First-principles data

* In$_{6}$PBi$_{2}$Sb$_{3}$ (space group #8): PBEsol mean atomic volume 34 Å³ per atom
* Ga6AlN2As5 (space group Cm): PBEsol mean atomic volume 19 Å³ per atom
* AlCr (space group #129): MACE-MPA-0 (machine-learned potential) mean atomic volume 13 Å³ per atom
* La5ScSb6 (space group C2/m): r²SCAN mean atomic volume 34 Å³ per atom
* PdSi (space group #194), 3 GPa: revTPSS mean atomic volume 15 Å³ per atom [measured: PdSi (Pnma) at ambient pressure: volume 14.51 Å³/atom (diffraction)]
* Al$_{2}$SSe$_{2}$ (space group #109): MACE-MPA-0+D3(BJ) (machine-learned potential) mean atomic volume 26 Å³ per atom
* NiUSb$_{2}$ (space group #129): PBEsol (remark: not the ground state) mean atomic volume 21 Å³ per atom
* NiLaO$_{3}$ (space group #167), -1.2% uniaxial deformation along [1$\bar{1}$00]: SevenNet-0 (machine-learned potential) (remark: doubtful: the cells may differ in a second way, such as a distortion that only some of them made, so their differences needn't come from the stated change) mean atomic volume 12 Å³ per atom [measured: unstrained NiLaO3 (R-3c): volume 11.25 Å³/atom (diffraction)]
* Al$_{5}$InP$_{3}$Sb$_{3}$ (space group #156), (0001) biaxial strain, ε = +1.6%: mBEEF mean atomic volume 26 Å³ per atom
* 2H-GaS, 2 GPa: HSE06+D3 mean atomic volume 21 Å³ per atom [measured: GaS (P63/mmc) at ambient pressure: volume 21.57 Å³/atom (diffraction)]
* Al$_{5}$CoNi$_{2}$ (space group #44): r²SCAN mean atomic volume 13 Å³ per atom
* AlLiAgSc (space group #216): r²SCAN mean atomic volume 17 Å³ per atom
* La$_{3}$Ca$_{3}$As$_{2}$PS$_{3}$ (space group #8): r²SCAN mean atomic volume 27 Å³ per atom
* Nb$_{3}$TiS$_{4}$Se$_{4}$ (space group #156), 6 GPa: r2SCAN+D3(BJ) mean atomic volume 19 Å³ per atom
* ZnPbTe$_{2}$ (space group #122): HSE06 mean atomic volume 37 Å³ per atom
* chalcopyrite ZnSnAs2 (space group I-42d), -0.75% biaxial strain in the (001) plane: PET-OMat-S (machine-learned potential) mean atomic volume 26 Å³ per atom [measured: unstrained ZnSnAs2 (I-42d): volume 25.04 Å³/atom (diffraction)]
* SbGaS$_{3}$ (space group #160): r2SCAN+rVV10 mean atomic volume 21 Å³ per atom
* A15 Mo$_{3}$Ge, 1.5 GPa: r²SCAN mean atomic volume 15 Å³ per atom
* Al$_{2}$NaKGe$_{2}$ (space group #99), 8 GPa: PBEsol mean atomic volume 20 Å³ per atom
* La2Ni4GaSi3 (space group P-4m2): r²SCAN mean atomic volume 16 Å³ per atom
* MgGeP$_{2}$ (space group #122), 4.5 GPa: OFR2 mean atomic volume 21 Å³ per atom
* C$_{4}$H$_{4}$TlI$_{3}$N$_{2}$ (space group #2): rVV10 mean atomic volume 20 Å³ per atom
* MnAg$_{2}$MgO$_{4}$ (space group #10), (001) biaxial strain, ε = -2.25%: r²SCAN mean atomic volume 11 Å³ per atom
* C10H5Cl2NO2 (space group P-1), at 3 GPa: r2SCAN+D3(BJ) mean atomic volume 10 Å³ per atom [measured: C10H5Cl2NO2 (P-1) at ambient pressure: volume 11.82 Å³/atom (173 K, diffraction)]